Formula; Space group; Method; Result; experiment
FIrO15Pt7(01-11) surface; P3_2, #145; DFT (r2SCAN); surface energy σ 1.60 J m-2; -
ClGaNiS2; R3m, #160; r²SCAN+rVV10; calculated electronic band gap 1.44 eV; -
GaO18Ti36; P-3m1, #164; DFT (r2SCAN); volume per atom 12.2 Å3/atom; -
ZnSnP2 (zinc tin phosphide); P-3m1, #164; DFT-PBEsol; volume per atom 22.0 Å3/atom; -
Al2PtRh2SbTa3; I-4m2, #119; r²SCANh; net magnetization 0.00 μ_B/atom; -
GaKTe2; I4/mcm, #140; r²SCAN+rVV10; volume per atom 31.5 Å3/atom; -
orthorhombic bismuth selenide; Pnma, #62; DFT (r2SCAN); volume per atom 29.8 Å3/atom; volume = 28.11 Å³/atom (diffraction)
AlB12C6N10; Amm2, #38; DFT (r2SCAN); compression modulus 120 GPa; -
Y2Se3; Pnma; r²SCAN+rVV10; net magnetization 0.00 μ_B/atom; -
Ge2Li4S4Te3Zn; C2, #5; r²SCAN+rVV10; "crystallographic density Dx 3.80 g/cm3; E_compound − E_competing phases 31 meV per atom; cohesive energy 3.40 eV atom⁻¹"; -
Al2Cd17O32Si6; P-1, #2; DFT (r2SCAN); net magnetization 0.00 μ_B/atom; -
B2CrO6; I-42m, #121; r²SCAN+rVV10; volume per atom 14.2 Å3/atom; -